{"compound": "K6InTe4Cl", "space_group": "P63mc", "method": "r2SCAN and r2SCAN+rVV10", "remark": "signs depend on the cell's orientation", "Pockels coefficient (r33) [pm/V]": -5.38, "Pockels coefficient (r51) [pm/V]": 0.97, "Pockels coefficient (r13) [pm/V]": -0.60}
{"compound": "Ce2CdO2Se2", "space_group": "P42/nmc", "method": "DFT-r2SCAN", "volume [Å³ per atom]": 21.6, "experimental value": "volume 21.54 Å³/atom (293 K, diffraction)"}